DFT-PBEsol predicts that Cd2KRbAs2 (space group P-3m1, trigonal) has a V/N of 30.4 Å^3/atom.

DFT-r2SCAN gives monoclinic Al$_{6}$Co$_{3}$Cu$_{2}$Ir$_{3}$ (space group Pm) (remark: doubtful) a V/N of 13.4 Å^3/atom.

MACE-MPA-0 (machine-learned potential) gives hexagonal AlCaMg (space group P$\bar{6}$2m) (remark: doubtful: it relaxed to a cell whose proportions differ from the given one's by over 8%) a V/N of 25.5 Å^3/atom.

WC predicts that monoclinic Al$_{2}$As$_{2}$Ga$_{2}$PSb (space group Pm) has a V/N of 23.7 Å^3/atom.

DFT-r2SCAN predicts that monoclinic MnPtRh$_{3}$ (space group P2$_{1}$/m) (remark: not the ground state) has a V/N of 14.1 Å^3/atom.

MACE-MPA-0 (machine-learned potential) gives monoclinic Au$_{2}$BiInSn (space group C2/m) a V/N of 26.1 Å^3/atom.

SevenNet-l3i5 (machine-learned potential) gives tetragonal Ca$_{5}$Mg (space group P4/mmm) (remark: doubtful: it relaxed to a cell whose proportions differ from the given one's by over 8%) a V/N of 38.7 Å^3/atom.

MS-PBEl gives triclinic C$_{4}$CoLa$_{3}$ (space group P$\bar{1}$) a V/N of 17.0 Å^3/atom.

optPBE-vdW gives orthorhombic Cl$_{2}$CrI (space group Cmcm) (remark: not the ground state) a V/N of 29.2 Å^3/atom.

DFT-r2SCAN gives PbTe2 (space group Pnnm) a V/N of 39.5 Å^3/atom.

DFT-r2SCAN gives Y4HfZrC6 (space group C2/m) a V/N of 15.1 Å^3/atom.

DFT-r2SCAN predicts that cubic lead polonide (space group Fm$\bar{3}$m) has a V/N of 37.0 Å^3/atom. Experiment gives it a volume of 35.77 Å³/atom (diffraction).